Q: What does r²SCAN+rVV10 give for Sn2In6Cu3Li3S14 (P1, triclinic)?
A: The E_form is -0.80 eV per atom.

Q: What does HSE06 give for Ta3O6N (Cm, monoclinic)?
A: The theoretical band gap E_g is 2.74 eV.

Q: What does r²SCAN+D4 give for germanium monoarsenide (P-3m1, trigonal)?
A: The mean atomic volume is 24.1 Å^3/atom.

Q: What does r²SCAN with the coupling to phonons give for OsAc3 (R-3c, rhombohedral)?
A: The electronic heat capacity coefficient γ_el (r2SCAN functional) is 6.25 mJ/(mol K²).

Task: estimate the DD-r²SCANH with spin-orbit coupling result for Zn3CdTe4 (I-42m, tetragonal).
Answer: difference between the lowest direct and fundamental band gaps (E_dir − E_g) in DD-r2SCANH 0.00 eV

Q: What does HSE06 give for PtMgTeO6 (P42nm, tetragonal) (temperature: 300)?
A: The maximum directional lattice thermal conductivity κ_lat at room temperature (BTE with HSE06 force constants) is 42.32 W/m-K, the mean lattice contribution to the thermal conductivity at room temperature with all elements monoisotopic (Boltzmann equation, HSE06) is 35.52 W/m-K, the four-phonon scattering fraction for heat-carrying phonons at room temperature (BTE, HSE06) is 3.3 %, the MFP below which phonons contribute 50% of κ_lat at room temperature (HSE06, BTE) is 144.6 nm, the lattice thermal conductivity along the a axis at room temperature from the Boltzmann transport equation with HSE06 is 30.94 W/m-K and the phononic thermal conductivity κ_ph parallel to the crystallographic b axis at room temperature from the BTE at the HSE06 level is 30.94 W/m-K.

Task: estimate the Boltzmann equation in PET-MAD, on a structure that the potential relaxed and DFT didn't result for AuCu2Y3Te6 (P31m, trigonal) (temperature: 300).
Answer: average lattice thermal conductivity at room temperature from the Boltzmann transport equation with a machine-learned potential 0.89 W/m-K, MLIP-BTE lattice thermal conductivity κ_L in the best-conducting direction at room temperature 0.96 W/m-K, lowest directional lattice thermal conductivity at room temperature from the Boltzmann transport equation with a machine-learning interatomic potential 0.76 W/m-K, max-to-min anisotropy ratio of the phonon thermal conductivity at room temperature from BTE calculations with a machine-learned force field 1.26, isotropic average of κ_l at room temperature in the absence of isotopic disorder (MLFF-based Boltzmann transport calculation) 0.89 W/m-K and mean relative phonon linewidth at room temperature (BTE, machine-learning potential) 4.16 %

Task: estimate the HSE06 result for KSiB3 (R-3m, rhombohedral).
Answer: theoretical E_g (direct) 3.26 eV

Q: What does r²SCAN give for the yttrium tetraboride (111) surface (P4/mbm, tetragonal)?
A: The surface energy is 2.09 J/m^2.

Task: estimate the r²SCAN+rVV10 result for Al10MgN2O19 (C2/m, monoclinic).
Answer: ρ_calc 3.35 g cm⁻³, energy relative to the most stable decomposition products 133 meV per atom and cohesive energy per atom 5.97 eV per atom

Task: estimate the r²SCAN result for ZrN (P63/mmc) (no spin).
Answer: mean atomic volume 12.1 Å^3/atom
When ZrN (Fm-3m) is measured, the volume is 11.99 Å³/atom (diffraction).

Q: What does a learned potential, on a structure that the potential relaxed and DFT didn't give for Sn2ZnCl6 (C2/c, monoclinic)?
A: The volume of the MLFF-optimized structure without DFT optimization is 26.66 Å^3/atom, the formation energy from a machine-learning potential on its own relaxed structure without DFT relaxation is -1.242 eV per atom and the MLP-predicted formation energy with respect to competing phases for a structure relaxed by the MLP only, without DFT is 15 meV per atom.

Task: estimate the r²SCAN+rVV10 result for the Nb2ZrSbTe6 (112) surface (I4/mmm, tetragonal).
Answer: surface energy 0.82 J/m^2

Task: estimate the r²SCAN result for the Be10O7N2 (11-21) surface (P3m1, trigonal) (remark: may be polar).
Answer: surface energy 1.96 J/m^2

Task: estimate the r²SCAN result for W2Ta2TiN3 (I4/mmm, tetragonal).
Answer: net magnetic moment μ 0.00 μB per atom

Task: estimate the PBEsol result for Cd4InO5 (I4/m).
Answer: ρ_calc 8.12 g cm⁻³, energy relative to the most stable decomposition products 65 meV per atom and Fermi-level density of states 0.09 per eV per atom